DFT results

Formula, Symmetry, observed, Method, Result
Sr₅Mn₅O₁₃, P4/m, -, HSE06 hybrid DFT, computed least direct gap 2.01 eV
PbCuAsO₄, P1̄, -, HSEsol, computed least direct gap 3.44 eV; computed band gap with spin-orbit coupling 3.17 eV; density 6.30 g/cm³; energy above competing phases -3 meV/atom
AgCd₂AlS₄, I4̄2m, -, HSE06 hybrid DFT, computed least direct gap 2.49 eV; computed band gap with spin-orbit coupling 2.45 eV; density 4.32 g/cm³; energy above competing phases 0 meV/atom
CaFe₃Ti₄O₁₂, Im3̄, -, HSE06 hybrid DFT, computed least direct gap 2.21 eV; density 4.75 g/cm³; energy above competing phases 33 meV/atom
HgCd4Se5, R3m, -, HSE06 hybrid DFT, computed least direct gap 0.98 eV
(CH3NH3)2CdI4, Cmce, -, HSE06+D3, computed least direct gap 2.87 eV; density 3.19 g/cm³; energy above competing phases 60 meV/atom
CaCdSe₂, P4̄m2, -, HSE06 hybrid DFT, computed least direct gap 2.65 eV; computed band gap with spin-orbit coupling 2.45 eV
orthorhombic perovskite yttrium scandate, -, "density = 4.931 g/cm³ (perovskite, from unit-cell volume); YScO3 (amorphous): band gap = 6.0 eV (film)", PBE0, computed least direct gap 7.13 eV; computed band gap with spin-orbit coupling 7.13 eV; density 4.95 g/cm³; energy above competing phases 28 meV/atom
CaPtO₃, Cmcm, -, HSE06 hybrid DFT, computed least direct gap 3.24 eV
KLiBaZnF₆, F4̄3m, -, HSE06 hybrid DFT, computed least direct gap 8.29 eV
In2Ga4O9, P-3c1, -, HSE06 hybrid DFT, computed least direct gap 3.85 eV
CaSc₂S₄, Pnma, -, HSE06 hybrid DFT, computed least direct gap 2.26 eV
orthorhombic chromium vanadate, Cmcm, -, HSE06 hybrid DFT, computed least direct gap 3.98 eV
Cs₂Ga₆Ge₃Te₁₄, P3̄m1, -, HSE06 hybrid DFT, computed least direct gap 1.24 eV
CrN2, P63/mmc, -, HSE06 hybrid DFT, computed least direct gap 0.72 eV
Sr₂ZnN₂, I4/mmm, -, HSE06 hybrid DFT, computed least direct gap 1.67 eV
wurtzite zinc sulfide, -, "band gap = 3.91 eV (2H, 2 K, gap at Gamma)", HSE06 hybrid DFT, computed least direct gap 3.44 eV
Bi₆ZrO₁₂, P1, -, HSE06 hybrid DFT, computed least direct gap 2.61 eV; density 8.94 g/cm³; energy above competing phases 57 meV/atom
Mg₄Nb₆O₁₉, I23, -, HSE06 hybrid DFT, computed least direct gap 3.84 eV
Bi₂Ga₄O₉, Pbam, band gap = 2.75 eV (powder), r²SCANh, computed least direct gap 4.23 eV; computed band gap with spin-orbit coupling 4.03 eV; density 7.20 g/cm³; energy above competing phases -24 meV/atom
weberite-type Y₃TaO₇, C222₁, -, HSE06 hybrid DFT, computed least direct gap 5.43 eV; computed band gap with spin-orbit coupling 5.13 eV
Li₄CoTeO₆, C2, -, HSE06 hybrid DFT, computed least direct gap 3.99 eV
Si₂Se, Cmcm, -, HSE06+D3, computed least direct gap 0.41 eV; density 3.41 g/cm³; energy above competing phases 53 meV/atom
X2-scandium oxyorthosilicate, C2/c, -, HSE06 hybrid DFT, computed least direct gap 6.45 eV
CdIn2GeSb4, I-42m, -, HSE06 hybrid DFT, computed least direct gap 0.23 eV; computed band gap with spin-orbit coupling 0.00 eV
AgPO₄, C2/c, -, HSE06 hybrid DFT, computed least direct gap 2.47 eV
Zn₂GeSiN₄, P2₁, -, HSE06 hybrid DFT, computed least direct gap 4.18 eV; density 5.52 g/cm³; energy above competing phases 6 meV/atom
La₃YSc₄O₁₂, Pm, -, HSE06 hybrid DFT, computed least direct gap 5.96 eV; computed band gap with spin-orbit coupling 5.93 eV; density 5.60 g/cm³; energy above competing phases 16 meV/atom
anhydrite (calcium sulfate), Cmcm, -, r²SCAN+rVV10, computed least direct gap 7.43 eV
Ba2BiSbO6, R-3, -, r²SCANh, computed least direct gap 4.07 eV; density 7.47 g/cm³; energy above competing phases -38 meV/atom
Rb2AgRhCl6, P-3m1, -, HSE06 hybrid DFT, computed least direct gap 2.85 eV; computed band gap with spin-orbit coupling 2.76 eV
zinc titanium nitride (ZnTiN₂), Pna2₁, -, HSE06 hybrid DFT, computed least direct gap 4.05 eV; density 4.89 g/cm³; energy above competing phases -30 meV/atom